Computed values

Task: estimate the r2SCAN+rVV10 result for GaCl$_2$F (P-1).
Answer: V/N 21.4 Å³/atom

Task: estimate the r2SCAN+rVV10 result for alpha-tin monoxide (non-spin-polarized).
Answer: V/N 17.2 Å³/atom
Measurements on SnO (P4/nmm) find a volume of 17.46 Å³/atom (diffraction).

Q: What does DFT-HSE06 give for Eu$_3$Cu$_2$Se$_4$ (R-3m)?
A: The V/N is 25.0 Å³/atom.

Q: What does r2SCAN+U give for NiPtGeO$_5$ (P2$_1$/c)?
A: The V/N is 10.1 Å³/atom.

Task: estimate the DFT-HSE06 result for Be$_4$Ni$_3$Al$_5$O$_{16}$ (P-1).
Answer: V/N 8.2 Å³/atom

Q: What does DFT-r2SCAN give for HfV (R-3m)?
A: The V/N is 17.9 Å³/atom.

Q: What does r2SCAN+rVV10 give for MgCN$_2$ (magnesium cyanamide) (Cmcm) (non-spin-polarized)?
A: The V/N is 12.2 Å³/atom.

Task: estimate the DFT-r2SCAN result for Y7B3 (P3).
Answer: V/N 24.3 Å³/atom

Task: estimate the DFT-r2SCAN result for La10ThCoNiSb11 (P1).
Answer: V/N 32.5 Å³/atom

Task: estimate the r2SCAN+rVV10 result for Li$_{24}$Zr$_6$O$_{19}$(O$_2$)$_5$ (P1).
Answer: V/N 9.4 Å³/atom

Q: What does r2SCAN+rVV10 give for NbF$_4$ (niobium tetrafluoride) (C2/m)?
A: The V/N is 11.0 Å³/atom.

Q: What does r2SCAN+U give for IrWO$_6$ (R-3)?
A: The V/N is 12.9 Å³/atom.

Task: estimate the r2SCAN+rVV10 result for Ni$_3$PdSb$_3$ (P6$_3$/mmc).
Answer: V/N 16.7 Å³/atom

Q: What does DFT-r2SCAN give for GaZrO4 (P1)?
A: The V/N is 12.0 Å³/atom.

Task: estimate the r2SCAN+U+rVV10 result for CoMoF7 (P21/c).
Answer: V/N 13.5 Å³/atom

Q: What does DFT-r2SCAN give for Co$_3$Te$_4$ (Fd-3m)?
A: The V/N is 21.9 Å³/atom.